{"compound": "Au2Sc", "space_group": "I4/mmm", "method": "LDA", "volume [Å^3/atom]": 17.5}
{"compound": "Hf2ScKO6", "space_group": "C2/m", "method": "PBE", "volume [Å^3/atom]": 16.1}
{"compound": "In2Ga2SbBi3", "space_group": "Pm", "method": "PBEsol", "volume [Å^3/atom]": 27.0}
{"compound": "TiHfSbP", "space_group": "P3m1", "system": "25% unlike-species pairs, P3m1 ordering", "method": "r2SCAN", "volume [Å^3/atom]": 19.3}
{"compound": "PtSi3P2", "space_group": "P1", "method": "PBEsol", "volume [Å^3/atom]": 16.9}
{"compound": "Fe3Co3Ga2C", "space_group": "P4mm", "system": "at 1.5 GPa", "method": "PBE", "volume [Å^3/atom]": 11.1}
{"compound": "Ni2Co2SiGe3", "space_group": "Pm", "system": "(001) biaxial strain, ε = -0.8%", "method": "SevenNet-l3i5 (machine-learned potential)", "volume [Å^3/atom]": 13.0}
{"compound": "Ga2InNi6Mn3", "space_group": "P-3m1", "method": "r2SCAN", "volume [Å^3/atom]": 12.6}
{"compound": "RuNb", "space_group": "P4/mmm", "system": "under 3 GPa pressure", "method": "rSCAN", "volume [Å^3/atom]": 15.6, "measured": "RuNb (P4/mmm) at ambient pressure: volume 15.88 Å³/atom (diffraction)"}
{"compound": "B2 NiAl", "space_group": "Pm-3m", "system": "(111) biaxial strain, ε = +3%", "method": "PET-MAD-S 1.6 (machine-learned potential)", "volume [Å^3/atom]": 12.3, "measured": "unstrained NiAl (Pm-3m): volume 11.96 Å³/atom (diffraction)"}
{"compound": "ordered Mg0.75Zn0.25O", "space_group": "P4/mmm", "system": "under 20 GPa pressure", "method": "rigid-ion Morse (force field)", "volume [Å^3/atom]": 8.6}
{"compound": "GeFe2O4", "space_group": "Fd-3m", "system": "spins alternating (001) planes", "method": "PBEsol", "volume [Å^3/atom]": 10.4, "measured": "GeFe2O4 (Fd-3m): volume 10.63 Å³/atom (diffraction)"}